Calculated properties

formula  symmetry  case  method  remark  result  measured
MgZn₆O₇  Cm, no. 8  -  rigid-ion Morse (force field)  -  atomic volume 11.7 Å³/atom  -
Ca₃Pb  Pm3̄m, no. 221  +1.6% [001] uniaxial strain  PBEsol  -  ρ_calc 4.331 g/cm^3; average nearest-neighbor distance 3.518 Å; shortest Pb nearest-neighbour distance 3.518 Å; distance from Pb to its farthest first-shell neighbor 3.552 Å; avg. transverse strain ε_T -0.349 %  -
PtPdNi2Si4  Pm  +2% biaxial strain in the (100) plane, other dimensions held  CHGNet 0.3.0 (machine-learned potential)  -  strain energy 7.261 meV/atom; direction-averaged in-plane stress σ_ip (positive for tension) 4.233 GPa  -
LuCuPI  P3m1, no. 156  -  PBEsol  -  lattice parameter along the a axis 4.140 Å; unit cell dimension c 6.743 Å; ρ_calc 6.578 g/cm^3; average nearest-neighbor distance 2.412 Å  -
GeTiO₄  Pmn2₁, no. 31  at the lattice parameters of GeSiO₄  LDA  -  calculated min. direct gap 2.298 eV  -
W6Cr7  R-3m  +0.75% biaxial strain in the (0001) plane  PBE  doubtful: the average over energy may be far from the value at the Fermi level itself, and can even change the other way  mean density of states in a window of roughly ±0.4 eV centred on E_F 1.077 states/eV per atom  -
CuMg  Pm3̄m, no. 221  +2.25% [001]/[110] shear strain  PBEsol  without LO-TO splitting  highest-frequency Γ mode without LO–TO splitting 255 1/cm  -
HgGaSSe  -  nanosheet, strained +2% along both in-plane axes  PBE  -  calculated electronic band gap 0.00 eV  -
CoNiCu₄  R3̄m, no. 166  -  MACE-MPA-0 (machine-learned potential)  -  atomic volume 14.3 Å³/atom  -
HoAuSn  F-43m  +2% biaxial strain in the (001) plane  PBEsol  -  atomic volume 25.3 Å³/atom  unstrained HoAuSn (F-43m): volume 24.22 Å³/atom (diffraction)
ferroelectric LiNbO₃  R3c, no. 161  -  PBEsol  -  atomic volume 10.5 Å³/atom  volume 10.62 Å³/atom (293 K, diffraction)
Mo₆PtAl  Pm3̄, no. 200  -  MACE-MPA-0 (machine-learned potential)  -  atomic volume 15.7 Å³/atom  -
TaNb₂N₃  P6̄m2, no. 187  -  RPBE  -  mean density of states in a window of roughly ±0.2 eV centred on E_F 0.092 states/eV per atom  -
IrRu  P4/mmm, no. 123  at the lattice parameters of IrMn  PBE  -  calculated electronic band gap 0.00 eV  -
Nb₅MoC₃B₃  P3m1, no. 156  under 5 GPa  r²SCAN  -  volume strain ε_V -1.764 %  -
MgZnO₂  Cmmm, no. 65  -  r²SCAN  -  E_form -2.27 eV atom⁻¹  -
CaMn₂As₂O₁₀  Fddd, no. 70  -  PBE+U  -  magnetization M 0.40 Bohr magnetons per atom  -
WMo₃Te₈  Imm2, no. 44  (010) plane strained biaxially by +1%  rev-vdW-DF2  -  lattice parameter along the a axis 3.570 Å; unit-cell edge length b 27.99 Å; unit cell dimension c 6.184 Å; ρ_calc 8.019 g/cm^3; average nearest-neighbor distance 2.739 Å; shortest Te nearest-neighbour distance 2.738 Å  -
wurtzite ZnTe  P63mc  +0.5% biaxial strain in the (0001) plane  PBE  doubtful  static ε_r 11.7  unstrained ZnTe (F-43m): static permittivity 10.1
LiPt₄Au₂Cd  Pmmm, no. 47  (001) plane strained biaxially by +1.2%  PET-MAD-S 1.6 (machine-learned potential)  -  atomic volume 16.1 Å³/atom  -
NbMoSSe3  P3m1  -  PBE+D3(BJ)  -  ρ_calc 6.417 g/cm^3; average nearest-neighbor distance 2.520 Å; lattice parameter along the a axis 3.313 Å; unit cell dimension c 12.46 Å; mean bond length between the Nb site and its 6 nearest neighbours 2.574 Å  -
MoSn₂  P6₂22, no. 180  -  PBE  doubtful: it includes the strain energy of another functional's geometry  E_form 0.29 eV atom⁻¹  -
Mo5B2Si  I4/mcm  -  WC  -  mean density of states in a window of roughly ±0.4 eV centred on E_F 0.642 states/eV per atom  -
Chevrel-phase Mo6InSe8  R-3  +1% biaxial strain in the (0001) plane  PBE  -  mean density of states in a window of roughly ±0.4 eV centred on E_F 0.556 states/eV per atom  -